Simulation summary

formula; space group; case; theory; remark; result; observed
chalcopyrite cadmium germanium arsenide; -; -; HSE; -; calculated E_g (direct) 0.449 eV; band gap = 0.53 eV
W3GaC2; P63/mmc; at 4 GPa; OFR2; -; volume per atom 12.1 A^3/atom; -
TiSi; Cmmm; +1.5% uniaxial strain along [001]; GW (G0W0@PBE); -; "density of states within about 0.2 eV of the Fermi energy 0.520 states/eV per atom; mean Fermi speed 4.766 10⁵ m/s"; -
hexagonal Ga₂Au₃Sr; P6/mmm; -; rMS-RPBEl; -; formation enthalpy -0.53 eV per atom; -
GeS2; I-42d; -3% uniaxial strain along [001]; HSE; -; volume per atom 24.7 A^3/atom; unstrained GeS2 (I-42d): volume = 22.88 Å³/atom (diffraction)
monoclinic CrBiBr₆; C2; -; LAK; -; calculated VBM–CBM gap 1.86 eV; -
trigonal AgLaSeSO₈; P3m1; -; TM; doubtful: it includes the strain energy of another functional's geometry; formation enthalpy -1.54 eV per atom; -
trigonal Al₄Fe₃Mn₂; P3̄m1; at a pressure of 4 GPa; DFT-LDA; -; magnetic moment 0.56 Bohr magnetons per atom; -
Pd3Pt3Ge8; P2/m; P2/m order with 100% unlike pairs; GGA-PBEsol; -; formation enthalpy -0.37 eV per atom; -
trigonal GaAg₂In₆; P3̄m1; lattice parameters set to Mg₆Ag₂Ga values; SOGGA; -; density of states within about 0.2 eV of the Fermi energy 0.337 states/eV per atom; -
Zn6Hg2S6TeSe; Imm2; -0.8% biaxial strain in the (001) plane; HSE; -; "unit-cell edge length a 7.942 Å; lattice parameter b 7.964 Å; cell parameter along the c axis 11.48 Å; theoretical density 5.453 g/cm3; mean NN distance 2.393 Å; shortest Te–X distance (X in the first shell) 2.587 Å"; -
LaSb; P4/mmm; -; DFT-LDA; -; volume per atom 29.4 A^3/atom; LaSb (Fm-3m): volume = 34.17 Å³/atom (diffraction)